Task: estimate the LDA result for Al4P3As in Amm2 (-1.2% biaxial strain in the (001) plane).
Answer: unit-cell edge length a 3.838 Å, b-axis length 7.675 Å, c lattice constant 11.12 Å, ρ 2.797 g/cm3, average distance from each atom to its closest neighbor 2.358 Å and minimum distance from As to its nearest neighbors 2.402 Å

Q: What does PBE give for ordered In0.625Al0.375N in No. 156 (under biaxial strain of -1.6% in the (0001) plane)?
A: The strain perpendicular to the (0001) plane is 0.947 %.

Q: What does PBEsol give for PtRhMo2 in No. 156?
A: The ρ is 13.69 g/cm3, the average distance from each atom to its closest neighbor is 2.713 Å, the unit-cell edge length a is 2.750 Å, the c lattice constant is 18.14 Å and the Mo-site bond length averaged over the 12 nearest neighbours is 2.772 Å.

Q: What does PET-OMat-S (machine-learned potential) give for W3Co3SnGeSi2 in Pm?
A: The formation energy from the elements is 0.01 eV/atom.

Task: estimate the PBE+rVV10L result for VCl2 in C2/m.
Answer: total magnetic moment per atom 0.00 Bohr magnetons per atom

Q: What does PBEsol give for HfTiN2 in P4/mmm (+1.6% uniaxial strain along [110])?
A: The density of states within about 0.2 eV of the Fermi energy is 0.397 states/eV per atom, the mean magnitude of the group velocity on the Fermi surface is 7.581 10⁵ m/s, the strain energy is 4.742 meV/atom and the stress along the uniaxial loading direction (positive for tension) is 9.032 GPa.

Q: What does PBEsol give for AgLuAs4O12 in No. 2 (remark: doubtful)?
A: The hole conductivity effective mass (directional harmonic mean) is 2.303 m_e.

Task: estimate the LAK result for Ba2AlTaO6 (barium aluminum tantalate) in No. 123 (under biaxial strain of +2% in the (100) plane).
Answer: cell volume per atom 13.5 Å³ per atom

Q: What does PBE give for ordered Si0.75Sn0.25 in No. 225?
A: The density of states within about 0.2 eV of the Fermi energy is 0.616 states/eV per atom and the mean magnitude of the group velocity on the Fermi surface is 11.32 10⁵ m/s.

Task: estimate the PBE result for GaIn3P2As2 in No. 8.
Answer: unit-cell edge length a 13.96 Å, b-axis length 4.204 Å, c lattice constant 7.323 Å, ρ 4.911 g/cm3, average distance from each atom to its closest neighbor 2.522 Å and β (conventional cell) 99.97 °

Task: estimate the PBE result for BiZnPd2 in No. 225.
Answer: cell volume per atom 18.1 Å³ per atom

Task: estimate the Tersoff (force field) result for ordered Si0.125Ge0.875 in No. 25 (under biaxial strain of +1% in the (001) plane).
Answer: cell volume per atom 22.6 Å³ per atom

Task: estimate the SevenNet-l3i5 (machine-learned potential) result for Al3Cu2Ag2 in No. 107 (+1% biaxial strain parallel to (001), zero out-of-plane strain) (remark: doubtful: it relaxed to a cell whose proportions differ from the given one's by over 8%).
Answer: strain energy 1.982 meV/atom and mean in-plane stress (negative in compression) 2.030 GPa

Q: What does PBE give for Hf2S2SeTe in No. 156?
A: The density of states within about 0.2 eV of the Fermi energy is 0.329 states/eV per atom.

Task: estimate the r²SCAN result for fcc indium metal.
Answer: cell volume per atom 26.1 Å³ per atom
As measured, In (I4/mmm) has a volume of 25.49 Å³/atom (diffraction).

Task: estimate the r²SCAN result for Al2GaN3 in No. 156 (shear strain of +1.5% between the [11-20] and [1-100] directions).
Answer: electron band mass 0.26 m_e

Q: What does PBE give for ordered Si1.5Ge0.5C in No. 36?
A: The density of states within about 0.4 eV of the Fermi energy is 0.176 states/eV per atom.

Task: estimate the MACE-MPA-0 (machine-learned potential) result for Bi2LiNaO6 in No. 146.
Answer: formation energy from the elements -1.29 eV/atom

Task: estimate the r²SCAN result for InGaO3 in No. 155 (+1.5% [0001] uniaxial strain, lateral dimensions fixed).
Answer: electron band mass 0.20 m_e

Task: estimate the PET-MAD-S 1.6 (machine-learned potential) result for In2Sc2YN5 in No. 44 (+1.6% biaxial strain parallel to (001), zero out-of-plane strain).
Answer: strain energy 8.712 meV/atom and mean in-plane stress (negative in compression) 6.722 GPa

Q: What does r2SCAN+rVV10 give for InSbSTe2 in No. 160?
A: The computed band gap is 0.49 eV.

Q: What does PET-OMat-S (machine-learned potential) give for MoTa2 in P-3m1?
A: The Voigt–Reuss–Hill shear modulus is 60.16 GPa, the VRH-averaged elastic modulus E is 164.6 GPa, the elastic stiffness coefficient c11 is 290.3 GPa, the elastic stiffness coefficient c12 is 179.0 GPa, the elastic stiffness coefficient c13 is 169.2 GPa and the elastic stiffness coefficient c33 is 261.3 GPa.

Q: What does vdW-DF2 give for NbTaLa2O8 in No. 3?
A: The computed band gap is 3.45 eV.

Q: What does PBE give for Mn3PrAs2 in No. 191?
A: The formation energy from the elements is -0.36 eV/atom.